RbEuAsS₃ [P2₁/c, No. 14] was studied in HSE06, where its calculated largest energy gap near the Fermi level equals 2.327 eV, its calculated energy gap between occupied and unoccupied states equals 2.327 eV and its maximum local spin moment equals 6.941 μ_B. When RbEuAsS3 (P21/c) is measured, the band gap is 2.0 eV.
Within HSE06, Mg₇CoGe₆O₂₁ [R3̄, No. 148] (middle one of the dopant pairs) (remark: doubtful) is found to have a calculated largest energy gap near the Fermi level of 2.938 eV.
ilmenite-type ZnSnO3 [R-3] was studied in r2SCAN+D3(BJ)-ATM, where its calculated largest energy gap near the Fermi level equals 2.235 eV and its calculated energy gap between occupied and unoccupied states equals 2.235 eV. Experimentally, it has an optical gap of 3.7 eV (at an unstated temperature, by optical absorption).
Se substituting for Br in Ba2P7Br [P21/m] (1 in 4) was studied in HSE06 (remark: doubtful: a missing or small moment may come from starting with too little spin, or none), where its calculated largest energy gap near the Fermi level equals 1.894 eV and its calculated energy gap between occupied and unoccupied states equals 0.000 eV.
Sc₃PdAg₃O₈ [C2/m, No. 12] was studied in LC-ωPBE, where its calculated largest energy gap near the Fermi level equals 7.638 eV and its calculated energy gap between occupied and unoccupied states equals 7.638 eV.
Within HSE06, nitrogen incorporated on the oxygen sublattice (site 15 of 15) in Al₁₀Ge₂O₁₉ [Cmc2₁, No. 36] (1/38 substitution) is found to have a calculated largest energy gap near the Fermi level of 3.404 eV, a calculated energy gap between occupied and unoccupied states of 3.404 eV, a net spin magnetisation per cell of 1 μ_B and a maximum local spin moment of 0.637 μ_B.
Within HSE06, a neutral cesium vacancy defect (next to 6 H) in Cs₅H₄Br [C2/m, No. 12] (supercell of 30 atoms) is found to have a calculated largest energy gap near the Fermi level of 3.703 eV, a calculated energy gap between occupied and unoccupied states of 0.000 eV, a net spin magnetisation per cell of 1 μ_B and a maximum local spin moment of 0.159 μ_B.
K₂MgH₄Cr₂O₁₀ [P1̄, No. 2] was studied in HSE06, where its calculated largest energy gap near the Fermi level equals 4.267 eV and its calculated energy gap between occupied and unoccupied states equals 4.267 eV.
Within GW (G0W0 from r2SCAN), a neutral indium vacancy defect in AgInGeSe₄ [I4̄, No. 82] (supercell of 35 atoms) (remark: doubtful) is found to have a calculated largest energy gap near the Fermi level of 1.038 eV. Experiment gives undoped AgInGeSe4 (tetragonal) a band gap of 1.58 eV.
Zirconium incorporated on the titanium sublattice in Hf₂TiO₆ [P4₂/mnm, No. 136] (1/4 substitution) was studied in mBJ, where its calculated largest energy gap near the Fermi level equals 3.649 eV and its calculated energy gap between occupied and unoccupied states equals 3.649 eV.
Within HSE06, GdTaO4 [P2/c] is found to have a calculated largest energy gap near the Fermi level of 5.743 eV, a calculated energy gap between occupied and unoccupied states of 5.743 eV and a maximum local spin moment of 6.940 μ_B.
A neutral selenium vacancy defect in Cd₃ZnS₂Se₂ [Amm2, No. 38] (supercell of 32 atoms) was studied in HSE06, where its calculated largest energy gap near the Fermi level equals 1.032 eV and its calculated energy gap between occupied and unoccupied states equals 0.000 eV.
Gallium incorporated on the platinum sublattice in Bi₂Pt₂O₇ pyrochlore (1/8 substitution) was studied in MS0, where its calculated largest energy gap near the Fermi level equals 1.055 eV and its calculated energy gap between occupied and unoccupied states equals 0.000 eV.
Neutral interstitial copper in Ca₃RuO₆ [R3̄, No. 148] (supercell of 40 atoms) was studied in r2SCAN+D3(BJ)-ATM, where its calculated largest energy gap near the Fermi level equals 0.379 eV and its calculated energy gap between occupied and unoccupied states equals 0.000 eV.
Copper incorporated on the cadmium sublattice (site 3 of 4) in Cd₄HgZnSe₆ [P3m1, No. 156] (1/16 substitution) was studied in r2SCANh (remark: doubtful: a missing or small moment may come from starting with too little spin, or none), where its calculated largest energy gap near the Fermi level equals 0.759 eV, its calculated energy gap between occupied and unoccupied states equals 0.000 eV, its net spin magnetisation per cell equals 0.000 μ_B and its maximum local spin moment equals 0.000 μ_B.
Bromine incorporated on the oxygen sublattice (site 4 of 8) in SiO₂ [C2/m, No. 12] (1/24 substitution) was studied in optB88-vdW, where its calculated largest energy gap near the Fermi level equals 2.280 eV and its calculated energy gap between occupied and unoccupied states equals 0.856 eV. When undoped SiO2 (amorphous, fused silica) is measured, the band gap is 8.9 eV.
Cadmium incorporated on the selenium sublattice in β-InSe [P6₃/mmc, No. 194] (1/16 substitution) was studied in r2SCAN+D3(BJ) (remark: doubtful), where its calculated largest energy gap near the Fermi level equals 0.568 eV. In experiments on InSe (P63/mmc), the band gap is 1.34 eV (as the energy of the lowest free exciton, at 17 K, by optical absorption, on a single crystal).
Within r2SCAN, neutral interstitial fluorine in Rb₂NaRhBr₆ [P3̄m1, No. 164] (supercell of 30 atoms) (remark: doubtful) is found to have a calculated largest energy gap near the Fermi level of 1.645 eV.
Bromine incorporated on the chlorine sublattice (2-fold site) in ICl [Cm, No. 8] (1/16 substitution) was studied in HSE06+D3, where its calculated largest energy gap near the Fermi level equals 3.148 eV and its calculated energy gap between occupied and unoccupied states equals 3.148 eV.
Lanthanum incorporated on the yttrium sublattice in BaYSe₂F [P4/mmm, No. 123] (1/8 substitution) was studied in HSE06, where its calculated largest energy gap near the Fermi level equals 2.346 eV and its calculated energy gap between occupied and unoccupied states equals 2.346 eV.
NaGeP [P3m1, No. 156] was studied in PBEsol, where its calculated largest energy gap near the Fermi level equals 0.581 eV and its calculated energy gap between occupied and unoccupied states equals 0.581 eV.
Within DD-RSH-CAM, Al₈PAs₅Sb₂ [Pm, No. 6] is found to have a calculated largest energy gap near the Fermi level of 1.565 eV and a calculated energy gap between occupied and unoccupied states of 1.565 eV.
Within HSE06, cadmium incorporated on the zinc sublattice in CuZnGaSe₃ [Cm, No. 8] (1/6 substitution) is found to have a calculated largest energy gap near the Fermi level of 1.142 eV and a calculated energy gap between occupied and unoccupied states of 1.142 eV.
Neutral antisite sulfur on the silver sublattice in SrLaAgS₂Te [Cmcm, No. 63] (supercell of 36 atoms) was studied in vdW-DF-C09, where its calculated largest energy gap near the Fermi level equals 0.897 eV and its calculated energy gap between occupied and unoccupied states equals 0.000 eV.